Computed values

We ran r2SCAN on Sr2HfTiO6 (I4/m) (+1.5% shear strain between [001] and [110]) (remark: doubtful) and found that its hole conductivity effective mass (directional harmonic mean) is 1.772 m₀.

Experimentally, AgInSe2 (I-42d) has a formation enthalpy of -241.8 kJ/mol. We ran PET-MAD-S 1.6 (machine-learned potential) on cubic silver indium diselenide (AgInSe2) (Fd-3m) and found that its E_form is -0.47 eV per atom.

We ran PBEsol on monoclinic RuFeP4 (P2/m) (-1% (001) biaxial strain) and found that its calculated lowest direct bandgap is 0.606 eV.

Measurements on unstrained Si (4-layer polytype, P63/mmc) find a band gap of 1.2 eV (optical transmission). We ran HSE06 on hexagonal diamond Si (P63/mmc) (-2.4% biaxial strain in the (11-20) plane) and found that its calculated energy gap is 0.40 eV.

When trigonal ScAl6GaAs8 (P3m1) is calculated with r2SCAN, the hole conductivity effective mass (directional harmonic mean) is 0.323 m₀.

When a nanosheet of magnesium dichloride (MgCl2) is calculated with HSE06, the a is 3.640 Å, the mean NN distance is 2.504 Å, the vertical distance between the top and bottom atoms is 2.722 Å, the minimum first-shell coordination distance d_min of Cl is 2.504 Å and the longest center-to-vertex distance in the Cl coordination polyhedron is 2.504 Å.

We ran r2SCAN on triclinic GaSe2 (P1) (+0.8% uniaxial deformation along [100]) and found that its hole conductivity effective mass (directional harmonic mean) is 1.470 m₀, its energy relative to the unstrained structure is 0.373 meV/atom and its uniaxial stress (tension positive) is 0.602 GPa.

We ran AM05 on tetragonal ScAu2Ga7 (I4/mmm) and found that its electronic density of states near the Fermi level (within about 0.2 eV) is 0.323 states/eV per atom.

When tetragonal Sc2Pt8P (P4/mmm) is calculated with SevenNet-l3i5 (machine-learned potential), the Hill shear modulus is 63.55 GPa, the Hill-averaged Young's modulus is 171.8 GPa, the c11 is 267.7 GPa, the c12 is 158.3 GPa, the c13 is 148.8 GPa and the c33 is 288.3 GPa.

We ran HSE06 on orthorhombic V4CoNi3Si4 (Pmm2) (at a pressure of 2 GPa) and found that its average volume per atom is 13.1 Å^3/atom.

We ran PBEsol on tetragonal KAg2PS4 (I-42m) and found that its static dielectric constant is 10.4.

We ran HSE06 on orthorhombic Cu2ZnGeTe4 (Ama2) (-0.75% uniaxial deformation along [010]) and found that its calculated energy gap is 0.36 eV.

When IrIn4 (Im-3m) is calculated with PET-OMat-S (machine-learned potential), the longitudinal sound speed in the polycrystalline material is 3.488 km s⁻¹, the shear sound speed (polycrystalline) is 1.858 km s⁻¹ and the Debye characteristic temperature from elastic data is 211.1 K.

When orthorhombic La4Pt3Au (Pmm2) is calculated with BEEF-vdW, the average volume per atom is 26.7 Å^3/atom.

When trigonal Pd2AsTe3 (P-3m1) is calculated with MACE-MPA-0 (machine-learned potential), the c11 is 60.52 GPa, the c12 is 41.85 GPa, the c13 is 18.17 GPa, the c33 is 32.29 GPa and the c44 is 2.20 GPa.

We ran PBE0 on monoclinic SrCaTeO5 (Cm) and found that its calculated lowest direct bandgap is 5.210 eV.